First-principles data

KYTe₂ (R3̄m, #166) / HSE06 / volume: 35.7 A^3/atom
Ho₃RuC₄ (C2/m, #12) / r2SCAN / volume: 13.6 A^3/atom
Sr₂PdIn₃ (Cm, #8) / r2SCAN / volume: 27.7 A^3/atom
Y₃Ir₃Zn (Cmcm, #63) / r2SCAN / volume: 20.5 A^3/atom
MgHgTe2 (I-42d) / r2SCAN / volume: 34.6 A^3/atom
YCBr (C2/m, #12) / rev-vdW-DF2 / volume: 21.4 A^3/atom
Ta₂Te (P4/nmm, #129) / vdW-DF3-opt2 / volume: 21.5 A^3/atom
ErBO3 (C2/c) / r2SCANh / volume: 10.5 A^3/atom [experiment: volume 10.79 Å³/atom (293 K, diffraction)]
ZB InAs / r2SCAN / volume: 28.5 A^3/atom [experiment: volume 27.79 Å³/atom (diffraction)]
Mg30FeVO32 (P4/mmm) / r2SCAN+U / volume: 9.4 A^3/atom
Zn₂GaO₂N (Cmc2₁, #36) / HSE06 / volume: 11.8 A^3/atom
Y4CuTe3 (Cmmm) / r2SCAN / volume: 28.1 A^3/atom
ζ-Nb₂O₅ / HSE06 / volume: 12.0 A^3/atom [experiment: volume 11.91 Å³/atom (diffraction)]
CsCuMgS₂ (Cmme, #67) / r2SCAN / volume: 26.0 A^3/atom
MnPdCr₄S₈ (F4̄3m, #216) / r2SCAN / volume: 18.1 A^3/atom
Y₄GeS₃ (Cmmm, #65) / r2SCAN / volume: 22.3 A^3/atom